Relaxed structures from a DFT study of anatase TiO2 (I41/amd) with Si on 3.12% of the Ti sites (9.1×10²⁰ cm⁻³); periodic array of neutral dopants, at the undoped r2SCAN lattice

They can include metastable forms, forms that only their symmetry keeps from distorting, and reference structures, such as a clean host or a free molecule. Many lattices were held, and may come from another functional.

A doped cell (64 O, 1 Si and 31 Ti atoms), relaxed in r2SCAN on the undoped crystal's lattice:
96
Lattice="-7.5551 -7.5551 0 7.5551 -7.5551 0 0 -7.5551 9.58" pbc="T T T"
O -0.008 -14.163 0.786
O -3.778 -10.401 0.793
O 0.006 -10.389 0.786
O -3.778 -6.594 0.794
O 0.007 -6.608 0.786
O -0.008 -2.834 0.786
O 3.778 -10.29 0.906
O 3.778 -6.706 0.905
Ti 0 -12.276 1.2
Ti 3.777 -12.176 1.225
Ti -3.777 -8.498 1.2
Ti 0.1 -8.498 1.174
Si 3.778 -8.498 1.2
Ti 7.457 -8.498 1.174
Ti 3.777 -4.82 1.225
Ti 0 -4.721 1.2
O 1.985 -8.498 1.494
O 5.57 -8.498 1.495
O -1.887 -12.281 1.613
O 1.886 -12.27 1.613
O -5.683 -8.498 1.605
O -1.875 -8.498 1.604
O -1.887 -4.715 1.613
O 1.886 -4.727 1.614
O 3.777 -8.498 2.978
O -0.069 -16.055 3.136
O 0.068 -8.499 3.135
O -3.778 -12.26 3.201
O -0.001 -12.276 3.193
O 3.777 -12.293 3.201
O -3.778 -8.5 3.19
O 0 -4.721 3.193
Ti -5.679 -8.5 3.541
Ti -1.877 -8.5 3.54
Ti -5.669 -12.266 3.599
Ti -1.887 -12.265 3.599
Ti 1.886 -12.288 3.598
Ti 1.92 -8.5 3.57
Ti 5.635 -8.499 3.569
Ti -1.887 -4.733 3.598
O -1.916 -14.165 3.997
O 1.869 -14.179 3.995
O -5.686 -10.375 3.997
O -1.869 -10.375 3.995
O 1.917 -10.388 3.997
O 5.637 -10.389 3.998
O -1.87 -6.624 3.994
O 1.916 -6.609 3.998
O -1.942 -16.054 5.552
O 1.863 -16.054 5.571
O -5.66 -12.264 5.583
O -1.895 -12.265 5.583
O 1.895 -12.289 5.582
O 5.661 -12.29 5.582
O -1.864 -8.5 5.571
O 1.943 -8.499 5.552
Ti 1.882 -17.922 5.996
Ti -5.645 -14.158 5.985
Ti -1.909 -14.159 5.984
Ti 1.882 -14.186 5.995
Ti -1.881 -10.368 5.996
Ti 1.91 -10.395 5.984
Ti 5.646 -10.395 5.984
Ti -1.881 -6.632 5.995
O -0.011 -17.937 6.398
O -0.012 -14.172 6.398
O 3.778 -14.218 6.427
O -3.777 -14.14 6.408
O 0.013 -10.381 6.397
O 3.778 -10.414 6.407
O -3.777 -10.334 6.429
O 0.013 -6.619 6.397
O -1.902 -17.963 7.984
O 1.888 -17.914 7.984
O 1.889 -14.195 7.982
O 5.668 -14.195 7.981
O -5.653 -14.143 7.984
O -1.901 -14.144 7.985
O -1.887 -10.359 7.983
O 1.903 -10.408 7.983
Ti -3.778 -17.954 8.439
Ti -0.012 -17.945 8.382
Ti 3.777 -17.91 8.41
Ti -7.544 -14.163 8.381
Ti -3.778 -14.152 8.44
Ti -0.012 -14.163 8.381
Ti 3.777 -14.196 8.409
Ti 0.011 -10.39 8.382
O -0.001 -19.832 8.788
O -3.778 -16.053 8.787
O -0.018 -16.054 8.778
O 0.002 -12.276 8.788
O 3.778 -12.345 8.845
O -3.777 -12.207 8.845
O 0.019 -8.499 8.778
O 3.779 -16.054 9.002
